silver dicyanamide (AgC₂N₃) [Pnma, no. 62], Mo dopant on an Ag site, 1 in 8 by HSE06 (remark: doubtful: differences from other cells or methods may come from unequal k-meshes, smearings or other settings) → largest spin moment on one atom 2.520 μB
CoC₄N₂H₄Cl₂ [Cmmm, no. 65], nanosheet, 2 layers by HSE06 → largest spin moment on one atom 2.667 μB
cobalt antimonate (CoSb₂O₆) [P-31m, no. 162] by mTASK (remark: not the ground state) → largest spin moment on one atom 2.864 μB [observed: CoSb2O6 (P42/mnm): ordered moment = 3.3 μB (for Co, give or take 0.2, extrapolated to 0 K, by neutron diffraction)]
nickel stannate (NiSnO₃) [R-3, no. 148] by PBEsol → largest spin moment on one atom 1.549 μB
wolframite-type nickel molybdate, (001) slab, 9.7 Å film by HSE06 (remark: not the ground state) → largest spin moment on one atom 1.703 μB
pyrochlore Y₂Mo₂O₇ by HSE12s → largest spin moment on one atom 1.333 μB
FeC₆N₆H₈O₂ [C2/m, no. 12] by r²SCAN+rVV10 → largest spin moment on one atom 3.588 μB
EuFCl [P4/nmm, no. 129], (100) slab, 6.0 Å film by HSEsol → largest spin moment on one atom 6.744 μB
MoTlOI₄ [P1, no. 1], neutral I-on-Tl antisite, 28-atom cell by r²SCAN+rVV10 (remark: not the ground state; doubtful) → largest spin moment on one atom 0.646 μB
InAl7As8 [Pmm2], neutral As vacancy (site 2 of 6), 32-atom cell by r2SCAN → largest spin moment on one atom 0.091 μB
Pb2TaRuO6 [R-3], (11-20) surface, 11.3 Å film by r²SCAN+rVV10 → largest spin moment on one atom 0.675 μB
NpS2 [P4/nmm] by HISS → largest spin moment on one atom 3.603 μB
VHf₂SeS₅ [Cm, no. 8] by r²SCAN+rVV10 → largest spin moment on one atom 1.179 μB, energy of mixing from VHf2Se6 and VHf2S6 in the P-31m structure -1.067 meV/atom
holmium dodecaboride (HoB₁₂) [Fm-3m, no. 225], (001) slab, 7.4 Å film by PBEsol+U → largest spin moment on one atom 3.991 μB
Cs₂RhF₄Cl₂ [I4/mmm, no. 139], (100) slab, 6.9 Å film by r²SCAN+D3(BJ)-ATM → largest spin moment on one atom 0.655 μB
LiFePb₂O₆, (010)-oriented slab, about 8 Å thick (on the ordered crystal's own axes), with Hf for the outermost Pb by BEEF-vdW → largest spin moment on one atom 2.931 μB
chromium diarsenide (CrAs₂) [Cmc2₁, no. 36], (100) slab, 9.1 Å film by r2SCAN → largest spin moment on one atom 3.449 μB
UOSe [P4/nmm], (100) surface, 7.6 Å film by PBEsol → largest spin moment on one atom 1.739 μB
PbRuTeO6 [P312], (11-20) surface, 10.5 Å film by r2SCAN → largest spin moment on one atom 1.478 μB
Ra₂LaOsO₆ [Fm-3m, no. 225] by TM (remark: not the ground state) → largest spin moment on one atom 2.041 μB
MnBeSe₂ [P-4m2, no. 115] by AK13 → largest spin moment on one atom 4.480 μB
K₂VCl₃F [Immm, no. 71], (010) slab, 9.8 Å film by HSE06 (remark: not the ground state) → largest spin moment on one atom 2.421 μB
NiGaO3 [R-3], (100) surface, 8.2 Å film by HSE06 → largest spin moment on one atom 0.987 μB
Sr₂RuTlO₆ [C2/m, no. 12] by r2SCAN (remark: not the ground state) → largest spin moment on one atom 1.790 μB